Computed values

When Ta4AlC3 (P63/mmc) is calculated with OFR2 (remark: without LO-TO splitting), the maximum zone-center phonon frequency (no LO-TO splitting) is 708 cm⁻¹. Experimentally, Ta4AlC3 (P63/mmc) has a highest zone-centre phonon of 685 cm⁻¹ (α, highest Raman-active mode, E1g, Raman spectroscopy).
We ran optB86b-vdW on HgTe (F-43m) (remark: without LO-TO splitting) and found that its maximum zone-center phonon frequency (no LO-TO splitting) is 103 cm⁻¹. In the lab, HgTe (zinc blende, F-43m) shows a highest zone-centre phonon of 116 cm⁻¹ (film, 1.5 K, resonant Raman scattering).
When stibnite Sb2S3 (Pnma) is calculated with r2SCAN+D4 (remark: without LO-TO splitting), the maximum zone-center phonon frequency (no LO-TO splitting) is 346 cm⁻¹.
When monoclinic BiMnO3 (C2/c) is calculated with optB86b-vdW (remark: without LO-TO splitting), the maximum zone-center phonon frequency (no LO-TO splitting) is 523 cm⁻¹. In experiments on it, the highest zone-centre phonon is 637 cm⁻¹ (at 300 K, by Raman spectroscopy, on a single crystal).
When monoclinic KLuW2O8 is calculated with r2SCAN+D3 (remark: without LO-TO splitting), the maximum zone-center phonon frequency (no LO-TO splitting) is 944 cm⁻¹.
When tetragonal Na3PS4 (P-421c) is calculated with rev-vdW-DF2 (remark: without LO-TO splitting), the maximum zone-center phonon frequency (no LO-TO splitting) is 536 cm⁻¹. In experiments on it, the highest zone-centre phonon is 570 cm⁻¹ (powder, 100 K, Raman).
When β-Bi2Mo2O9 is calculated with HSE06+D3 (remark: D3 may have made this false; without LO-TO splitting), the maximum zone-center phonon frequency (no LO-TO splitting) is 962 cm⁻¹.
When rock-salt EuSe (Fm-3m) is calculated with vdW-DF-cx (remark: without LO-TO splitting), the maximum zone-center phonon frequency (no LO-TO splitting) is 150 cm⁻¹. Experimentally, EuSe (Fm-3m) has a zone-centre TO phonon of 134 cm⁻¹ (cubic, 2 K, IR measurement).